Computed values

When Br2GdI in Cmcm is calculated with DFT (PBEsol), the atomic volume is 31.6 Å³ per atom. We ran PBEsol+U on copper(I) nitride in Pm-3m (biaxial ε_∥ = +1.6%, (110) plane) and found that its atomic volume is 14.0 Å³ per atom. In the lab, unstrained Cu3N (Pm-3m) shows a volume of 13.87 Å³/atom (diffraction). When Cl6Rb3Y in R-3 is calculated with DFT (PBEsol), the atomic volume is 34.6 Å³ per atom. When InN2Sc in R3m (biaxial ε_∥ = -0.5%, (0001) plane) is calculated with DFT (PBEsol), the atomic volume is 14.7 Å³ per atom. We ran HSE06 hybrid DFT on Mg2Pt3Zr in P4/mmm and found that its atomic volume is 16.3 Å³ per atom. We ran PET-MAD-S 1.6 (machine-learned potential) on ZnAlAsS in R3m (+2% biaxial strain in the (10-10) plane) and found that its atomic volume is 21.9 Å³ per atom. We ran r²SCAN+D3(BJ) on SSeV in P3m1 and found that its atomic volume is 18.8 Å³ per atom. When CsHNaP in P3m1 is calculated with r2SCAN meta-GGA, the atomic volume is 27.6 Å³ per atom. When CoRuSi3V in R3m (pressurized to 6 GPa) is calculated with rev-vdW-DF2, the atomic volume is 13.8 Å³ per atom. When In5Al2AsSb6 in R3m is calculated with PET-OMAD-S (machine-learned potential), the atomic volume is 32.0 Å³ per atom. When Al3FePd2 in P-3m1 is calculated with HSE06 hybrid DFT (remark: not the ground state; doubtful), the atomic volume is 14.0 Å³ per atom. We ran r2SCAN meta-GGA on Li3Ga in Fm-3m and found that its atomic volume is 15.9 Å³ per atom.